Calculated properties

At the DFT-PBEsol level, Cu3Se2 (P4mm, tetragonal) shows a calculated band gap of 0.00 eV.

At the DFT-PBEsol level, RhCo2 (C2/m, monoclinic) (uniaxially strained by -3% along [010], zero transverse strain) shows a magnetic moment per atom of 1.15 μB per atom.

At the DFT-PBE level, CoAuCu (P3m1, trigonal) (pressure: 5 GPa) shows a N(E) within ~0.2 eV of E_F of 0.904 states/eV per atom and a max. atomic spin moment m_s of 1.831 Bohr magnetons.

At the SevenNet-0 (machine-learned potential) level, Mg2HfSnO6 (P4/mmm) shows a volume per atom of 13.2 Å^3/atom.

According to SevenNet-0 (machine-learned potential), La2Mn3AuSi4 (P-4m2) has a ΔH_f of -0.56 eV/atom.

At the PBE0 level, Ga6SbAs5 (P3m1, trigonal) (remark: doubtful: the step to a band edge, which was taken from another method's bands, may not hold here) shows a calculated band gap of 0.96 eV.

According to DFT-r2SCAN, NaGaSe2 (I4/mcm, tetragonal) (in the NaGaTe2 lattice) has a lowest q = 0 optical phonon frequency ν_opt (minus sign if imaginary) of -67.16 cm⁻¹.

At the HSE06@PBE level, GaAl2N3 (P3m1) (+2% uniaxial strain along [0001]) shows a calculated band gap of 4.13 eV. Measurements on GaAl2N3 (alloy, P63mc) find a band gap of 4.87 eV (film, optical transmittance and reflectance).

According to DFT-r2SCAN, Ni2Sn2O7 (Fd-3m, cubic) has a max. atomic spin moment m_s of 1.110 Bohr magnetons.

According to PBE+U, Rb2KFe2O4 (Cmcm, orthorhombic) has a length of lattice vector a of 6.377 Å, a lattice constant b of 9.900 Å and a c-axis lattice parameter of 11.25 Å.

According to CHGNet 0.3.0 (machine-learned potential), Au2ZnIn (P-6m2, hexagonal) (pressure: 0.5 GPa) has a volume per atom of 20.8 Å^3/atom.

At the DFT (LDA) level, a 2D form of ordered Sn0.375Ge0.625S0.5Se0.5 (both in-plane lattice constants changed by +2%) (remark: doubtful) shows an E_vac − E_CBM of 4.14 eV.